DFT results

Calculations on Nb substituting for Ta (next to 6 Si, 2 Ta and 4 W) in Ta2WTiSi4 (Pmm2) (1 in 8) with PET-OMat-S (machine-learned potential) yield an energy of substitution of -0.08 eV.

Calculations on the (110) surface of L10 NiPt (P4/mmm) (11.5 Å film) with PBE yield a net spin moment of 0.58 Bohr magnetons per atom.

Calculations on gamma-AlLiO₂(001) (film 14.1 angstroms in thickness) with PBE0@PBE yield a theoretical E_gap of 6.36 eV.

Calculations on a (11-20) film of InN (about 7 Å thick, with Ga for the outermost In) with PBE0@PBE yield a theoretical E_gap of 2.44 eV.

Calculations on AlN (Fm-3m) with PBE yield an average volume per atom of 8.4 Å³ per atom. Measurements on AlN (P63mc) find a volume of 10.43 Å³/atom (diffraction).

Calculations on the point defect Hf_{V} (site 3 of 3) in monoclinic V₃Bi₃N₈ (Pm, #6) (substitution level 1/6) with r2SCAN yield a theoretical width of the largest electronic gap close to EF of 0.871 eV and a theoretical highest occupied to lowest unoccupied eigenvalue gap of 0.000 eV.

Calculations on a film, in (111) orientation, of Co (~8 Å thick) with PBEsol yield a WF of 5.11 eV.

Calculations on a neutral Zn vacancy in chalcopyrite ZnGeP2 (I-42d) (40-atom cell) with r2SCAN+D3(BJ)-ATM (remark: doubtful: the moment doesn't fit the electron count, so bands are partly filled on this k-mesh) yield a total spin moment per cell of 1.184 Bohr magnetons and a largest single-site spin moment (m_max) of 0.098 Bohr magnetons.

Calculations on CdMgSn2O6 (R3) with MACE-MPA-0 (machine-learned potential) yield an average volume per atom of 12.5 Å³ per atom.

Calculations on trigonal MoWS₂Te₂ (P3m1, #156) with PBE+D3(BJ) yield a lattice parameter along the a axis of 3.313 Å and a cell parameter along the c axis of 12.78 Å.

Calculations on monoclinic LuLa₃O₆ (Cm, #8) with SevenNet-l3i5 (machine-learned potential) (remark: doubtful: the cell is unstable against strain in DFT) yield a Voigt–Reuss–Hill shear modulus of 34.01 GPa, a Hill Young's modulus EH of 89.77 GPa, a Poisson's ratio (Voigt–Reuss–Hill average) of 0.320, a polycrystalline longitudinal sound velocity of 4.240 km/s, an isotropic aggregate VS of 2.183 km/s and a Debye temperature from elastic constants of 288.8 K.

Calculations on the neutral point defect V_{C} (next to 3 Si and 1 Ti) in trigonal TiSiC₂ (P3m1, #156) (36-atom supercell, referenced to the pure elements) with PBEsol yield a defect formation energy of 2.43 eV.